First-principles data

Compound; Space group; Case; observed; Functional; Remark; V/N [Å³ per atom]
TaMoS4; P-3m1; (10-10) biaxial strain, ε = -1.6%; -; PBE+D3(BJ); -; 17.6
Li2P3; C2/m; -; -; PBE+D3(BJ); -; 17.9
AlB5N6; Amm2; at 4 GPa; -; GFN1-xTB (tight binding); -; 9.1
PbGe9; Imm2; [100] axis strained uniaxially by -3%; -; GGA-PBEsol; -; 25.1
InGaO3; Cm; [001] axis strained uniaxially by -0.8%; unstrained InGaO3 (P63/mmc): volume 11.42 Å³/atom (diffraction); GGA-PBEsol; -; 12.0
AgCuIn; Cm; -; -; GGA-PBEsol; -; 16.4
Cd7Si; P4/mmm; -; -; MACE-MPA-0 (machine-learned potential); -; 21.9
Mg2In3As3; P4mm; -; -; PET-OMat-S (machine-learned potential); doubtful: it relaxed to a cell whose proportions differ from the given one's by over 8%; 22.4